Calculated properties

Compound  Space group  Case  observed  Method  Remark  Result
CsLuSTe  R3m, No. 160  in the unit cell of CsLaSTe  -  r²SCANh  -  calculated band gap 2.6 eV
Zn3HgS4  Amm2  -  -  HSE06  -  volume 22 Å³/atom
ZrRuCoP2 (zirconium ruthenium cobalt phosphide)  I-4m2, No. 119  -  -  PBEsol  -  resistivity times mean free path, ρλ (in the basal plane) 15.89 10⁻¹⁶ Ω m²; resistivity times mean free path, ρλ (along c) 8.460 10⁻¹⁶ Ω m²; Poisson's ratio (Hill average) 0.307; longitudinal speed of sound in a polycrystal 6.792 km/s; transverse speed of sound in a polycrystal 3.581 km/s; elastic Debye temperature 501.9 K
LaScPt2Zn intermetallic  I-4m2, No. 119  in the unit cell of SrScPt2Zn  -  r2SCAN  -  mean distance to the nearest neighbour 2.791 Å; mean distance from the La site to its 16 nearest neighbours 3.461 Å
Cs2NaAuO  P4/mmm  -  -  HSE06  -  volume 33 Å³/atom
LiBiOSe  P4/nmm  -  -  r2SCAN  -  lowest optical phonon at the zone centre (negative if imaginary) 27.12 cm⁻¹; mean electronic relative permittivity 7.790; long-wavelength refractive index (mean over directions) 2.791
La2NiZnB  P4/mmm  -  -  optB86b-vdW  -  volume 22 Å³/atom
GaSiCN  P3m1, No. 156  -  -  MVS  -  calculated band gap 3.7 eV
SnPtS3Se  Cm, No. 8  +3% uniaxial deformation along [001]  -  MS-PBEl  -  calculated smallest direct gap 1.266 eV
Zn2SnSiN4  I-4, No. 82  -2% isotropic strain within the (001) plane  -  DD-RSH-CAM  -  calculated band gap 3.4 eV
ZnIn2SnO6  R3  +1.2% uniaxial strain along [0001]  -  HSE06  -  calculated smallest direct gap 2.967 eV
Ta3As (tantalum arsenide)  Pm-3n, No. 223  -  Ta3As (C2/c): volume 17.00 Å³/atom (diffraction)  HSEsol  -  volume 16 Å³/atom
Ba2LaRuO6 (barium lanthanum ruthenium oxide)  P-1, No. 2  -  ordered moment 1.96 μB (powder, for Ru, neutron diffraction)  r2SCAN  not the ground state  largest spin moment on one atom 1.820 μB
PtTiNb2S8 (platinum titanium niobium sulfide)  P3m1, No. 156  -  -  rVV10  -  volume 20 Å³/atom
CdAl2SeTe3  P1, No. 1  -  -  PET-OMat-S (machine-learned potential)  without LO-TO splitting  highest zone-center phonon frequency 334 cm-1
MnP-type CoAs  -  -  formation enthalpy -40.6 kJ/mol (298.15 K)  LDA  -  formation energy -0.4 eV/atom